Calculated properties

| Compound | Space group | System | Theory | Remark | Result | measured |
|---|---|---|---|---|---|---|
| Zr2TeSe3 | Cm | - | GGA-PBEsol | - | bulk modulus 82 GPa | - |
| CoPd | P-6m2 | (11-20) facet, film thickness 5.3 Å | r²SCAN | - | magnetic moment 1.16 Bohr magnetons per atom | - |
| Cr2TaNbC4 | R-3m | (11-20) facet, film thickness 4.6 Å | HSE | - | calculated band gap E_g 0.00 eV | - |
| Hf2ZrCo3 | P4/mmm | (1 1 0) facet, film thickness 6.6 Å | GGA-PBEsol | - | work function φ 4.04 eV | - |
| Hf2CN4 | P-3m1 | (10-11) surface, 11.3 Å film | HISS+SOC | doubtful: it includes the strain energy of another functional's geometry | surface energy 1.05 J m-2 | - |
| RhCo7 | P-6m2 | Al incorporated on the Co sublattice (Al_Co) (site 1 of 3), substitution level 1/21 | GGA-PBEsol | - | a 5.004 angstrom; unit-cell edge length c 4.039 angstrom; ⟨d⟩ from the doped site to its 12 NNs 2.528 angstrom; volumetric strain based on volume per atom 0.607 % | - |
| Ru2RhNi2Al5 | P4mm | (1 1 0) facet, film thickness 8.4 Å | vdW-DF-C09 | - | work function φ 4.75 eV | - |
| Nb4O5 | P42/nmc | - | PET-OMat-S (machine-learned potential) | - | volume per atom 12.3 Å³/atom | volume = 11.83 Å³/atom (diffraction) |
| Cd5STe4 | I-4m2 | - | HSE | - | calculated band gap E_g 1.42 eV | - |
| K2LaYO4 | P2/m | Sr substituting for K (site 2 of 2), 1 in 8 | SOGGA | - | energy of substitution -0.14 eV | - |
| La3RhSe2 | I4/mmm | (1 1 0) facet, film thickness 12.1 Å | HSEsol | - | work function φ 2.77 eV | - |
| Nb5Cu | P4/mmm | (110) surface, 9.3 Å film | r²SCAN | - | average nearest-neighbor distance ⟨d_NN⟩ 2.724 angstrom; film thickness t from the outermost nuclear positions 7.086 angstrom; shortest interatomic distance 2.702 angstrom | - |
| BNT (NaBiTi2O6) | P4mm | neutral O self-interstitial (O_i), 30-atom cell, chemical potentials of the pure elements | SevenNet-0 (machine-learned potential) | doubtful: it relaxed to a cell whose proportions differ from the given one's by over 8% | E_form 0.90 eV | - |
| Lu2ZrO5 | Cmcm | (0 0 1) facet, film thickness 16.1 Å | HISS+SOC | - | electron affinity (EA) 0.95 eV | - |
| Mg2Zn3Se5 | I-4m2 | - | GGA-PBEsol | - | directional harmonic mean hole mass ⟨1/m_h*⟩⁻¹ 0.326 m0; modulus of rigidity (Hill average) 21.35 GPa; Young's modulus (Voigt–Reuss–Hill average) 56.96 GPa; second-order elastic constant C11 93.83 GPa; second-order elastic constant C12 28.71 GPa | - |
| Y2RuCo | - | slab model of the (110) surface, ca. 7 Å thick, outermost cobalt exchanged for copper | r²SCAN | - | electronic density of states near the Fermi level (within about 0.2 eV) 0.782 states/eV per atom | - |
| Sr2Pt3AgAl4 | P-4m2 | neutral missing Sr atom (V_Sr), 30-atom cell, chemical potentials of the pure elements | GGA-PBEsol | - | E_form 3.15 eV | - |
| Al2B2P3Sb | R3m | - | LDA | doubtful: it includes the strain energy of another functional's geometry | E_f -0.17 eV/atom | - |
| GdSeO3Cl | Pnma | (0 1 0) facet, film thickness 10.5 Å | GGA-PBEsol | - | surface energy 0.39 J m-2 | - |
| CsAuS | Cmcm | (100) surface, 10.4 Å film | MS2 | - | IP 4.05 eV | - |
| In4AlBP4As2 | P1 | - | GGA-PBEsol | - | volume per atom 22.4 Å³/atom | - |
| MgZn3SSe3 | Cm | (0 1 0) facet, film thickness 4.0 Å | GGA-PBEsol | - | surface energy 0.37 J m-2 | - |
| Pt2SnBi | P-6m2 | (11-20) facet, film thickness 8.5 Å | HSE | doubtful | electronic density of states near the Fermi level (within about 0.2 eV) 0.450 states/eV per atom | - |
| Hf2Se3Te | Pm | neutral Se antisite on the Te site (Se_Te), 24-atom cell, chemical potentials of the pure elements | rVV10 | - | E_form -0.79 eV | - |
| PdNb2S6 | C2/m | Bi substituting for S (site 2 of 3), 1 in 18 | r2SCAN+D3(BJ)-ATM | - | electronic density of states near the Fermi level (within about 0.4 eV) 0.248 states/eV per atom | - |
| MgNi2AsO6 | R3 | Pd incorporated on the Ni sublattice (Pd_Ni) (site 2 of 2), substitution level 1/8 | r²SCAN | - | a 4.968 angstrom; unit-cell edge length c 13.56 angstrom; ⟨d⟩ from the doped site to its 6 NNs 1.997 angstrom; volumetric strain based on volume per atom 1.908 % | - |
| TaNbMo2 | P4/mmm | (1 1 0) facet, film thickness 6.8 Å | HSEsol+SOC | doubtful: it includes the strain energy of another functional's geometry | surface energy 3.27 J m-2 | - |
| V4ZnC2S | P-6m2 | neutral missing Zn atom (Va_Zn), 32-atom host supercell | HISS | - | electronic density of states near the Fermi level (within about 0.4 eV) 0.417 states/eV per atom | - |
| IrPt2S6 | C2/m | two-dimensional crystal, 1 layer thick | HSE06+D3(BJ) | doubtful: it includes the strain energy of another functional's geometry | E_f -0.29 eV/atom | - |
| HfTiSe4 | Imma | neutral Se interstitial, 24-atom cell, from the pure elements | r2SCAN+rVV10 | doubtful: it includes the strain energy of another functional's geometry | E_form 3.10 eV | - |
| LaH2I | P-3m1 | two-dimensional crystal, 2L | HSE06+D3 | - | electron band mass 0.94 m0 | - |
| VWMoMn | F-43m | - | r²SCAN | - | a 6.040 angstrom | - |